DFT results

We ran PET-OMAD-S (machine-learned potential) on Au₂MgSrSi₂ (#164) and found that its bulk modulus is 76 GPa.
We ran LDA on GaAlTe2Se (Cmc21) and found that its volume is 25.6 Å³ per atom.
When MgCo₃C (#221) (using the Co₃ZnC cell parameters) is calculated with HSE06, the magnetic moment is 1.00 μB per atom.
We ran r2SCAN on AuInTe2 (I-42d) and found that its lowest optical phonon at the zone centre (negative if imaginary) is 15.76 cm⁻¹.
When AcCsO₂ (#194) is calculated with LDA, the elastic constant C13 is 36.73 GPa, the elastic constant C33 is 94.20 GPa, the elastic constant C44 is 13.88 GPa, the Poisson's ratio (Hill average) is 0.331, the longitudinal speed of sound in a polycrystal is 3.728 km/s and the transverse speed of sound in a polycrystal is 1.874 km/s.
We ran GFN1-xTB (tight binding) on SnSi₃ (#44) (uniaxial strain ε = +1.6% along [001]) and found that its volume is 24.3 Å³ per atom.
When FeNb₅ (#123) (under biaxial strain of +0.8% in the (001) plane) is calculated with MACE-MPA-0 (machine-learned potential), the lowest optical phonon at the zone centre (negative if imaginary) is 63.32 cm⁻¹.
We ran HSE06 on kotulskite (palladium monotelluride) (+2.4% [11̄00] uniaxial strain, lateral dimensions fixed) and found that its calculated band gap is 0.00 eV. Experiment gives unstrained PdTe (P63/mmc) a band gap of 0 eV (a metal, no gap).